DFT results

crystal  space group  case  theory  remark  result  experimental value
wolframite-type InNbO4  -  Cd substituting for Nb (Cd_{Nb}), 1 out of 4  r²SCAN+rVV10  -  net spin moment of the cell 3 μB; largest spin moment on one atom 0.784 μB  -
delafossite AgInO2  -  Lu substituting for In (Lu_{In}), 1 out of 7  GGA-PBEsol  -  theoretical widest gap near the Fermi level 0.558 eV; theoretical gap between filled and empty levels 0.558 eV  undoped AgInO2 (R-3m): optical gap 1.9 eV (optical onset)
Au2InAl3  P-4m2  neutral interstitial Au (Au_{i}), 24-site supercell, all Δμ = 0 relative to the elemental phases  GGA-PBEsol  -  formation energy 0.71 eV  -
In3Ga2As2Sb3  R3m  -  GGA-PBEsol  -  bulk modulus 50 GPa  -
Ba2BiNbO6  C2/m  Sn substituting for Bi (Sn_{Bi}), 1 out of 4  HSE06 hybrid DFT  doubtful: it includes the strain energy of another functional's geometry  substitution energy 0.22 eV  -
PtAg3Zn4  P4/mmm  (110) surface, 8.2 Å film  r2SCAN meta-GGA  -  work function 4.55 eV  -
wolframite-type ScTaO4  P2/c  Mn substituting for Ta, 1 in 8  r2SCAN meta-GGA  -  net spin moment of the cell 2 μB; largest spin moment on one atom 2.038 μB  -
V2NiSi2  C2/m  -  HSE06 hybrid DFT  -  density of states within about 0.2 eV of the Fermi level 0.270 states/eV per atom  -
Sr3BeN2O  P4/mmm  Li substituting for Be (Li_{Be}), 1 out of 4  WC  doubtful: the moment doesn't fit the electron count, so bands are partly filled on this k-mesh  net spin moment of the cell 0.556 μB; largest spin moment on one atom 0.116 μB  -
Pb2HgS3  C2/m  (100) face, 18.0 Å thin film  DFT-LDA  -  electron affinity 4.20 eV  -
Ba2IrO4  I4/mmm  (100) surface, 4.0 Å film  HSE06 hybrid DFT  -  theoretical band gap 0.00 eV  Ba2IrO4 (I4/mmm): band gap 0.11 eV (film, 295 K, optical absorption edge)
Ti9VSi6  P312  neutral interstitial vanadium, cell size N_atoms = 32  BLYP  -  density of states within about 0.4 eV of the Fermi level 0.740 states/eV per atom  -